{"compound": "TiRe2Si", "space_group": "Fm-3m", "method": "PBE", "net magnetic moment [μB per atom]": 0.00}
{"compound": "Li1 S2 Sm1", "space_group": "R-3m, rhombohedral", "method": "vdW-DF-cx", "remark": "4f levels left out", "computed band gap [eV]": 1.71}
{"compound": "Bi1 Cl1 Cs4", "space_group": "I41/amd, tetragonal", "method": "r2SCAN+rVV10", "volume [Å³ per atom]": 54.5}
{"compound": "Na3CrF6", "space_group": "R3", "method": "r2SCAN+U", "density [g/cm³]": 3.09, "energy above competing phases [meV/atom]": 12}
{"compound": "inverse spinel Co2VO4", "space_group": "Imma, orthorhombic", "method": "r2SCAN+U", "remark": "the magnetic order is undecided", "largest atomic moment [μB]": 2.56, "magnetisation [T]": 0.16, "lead of parallel spins over the best other order [meV per magnetic atom]": -22, "experiment": "Co2VO4 (spinel, Fd-3m): saturation moment per atom = 0.03 μB (4 K)"}
{"compound": "Sn2SeS", "space_group": "Pmn21", "method": "r2SCAN+rVV10", "net magnetic moment [μB per atom]": 0.00}
{"compound": "Br3 Rb1 Sr1", "space_group": "R3c, rhombohedral", "method": "r2SCAN", "formation energy [eV per atom]": -2.25}
{"compound": "Pd1 Sc1 Zn2", "space_group": "Cmcm, orthorhombic", "method": "r2SCAN", "formation energy [eV per atom]": -0.56}
{"compound": "NaCl", "space_group": "F-43m", "method": "PBE", "volume [Å³ per atom]": 30.6, "experiment": "NaCl (Fm-3m): volume = 22.19 Å³/atom (diffraction)"}
{"compound": "LiCl·H2O", "space_group": "Pmm2, orthorhombic", "method": "HSE06", "computed least direct gap [eV]": 6.19}
{"compound": "As1 Ga1 Ni1 O5", "space_group": "C2/c, monoclinic", "method": "r2SCAN", "largest atomic moment [μB]": 1.65, "magnetisation [T]": 0.00, "lead of parallel spins over the best other order [meV per magnetic atom]": -1}
{"compound": "Au1 Pd2 Pt1", "space_group": "R-3m, rhombohedral", "method": "r2SCAN", "density [g/cm³]": 16.06, "cohesive energy [eV/atom]": 4.36, "states at Fermi level [per eV per atom]": 1.12}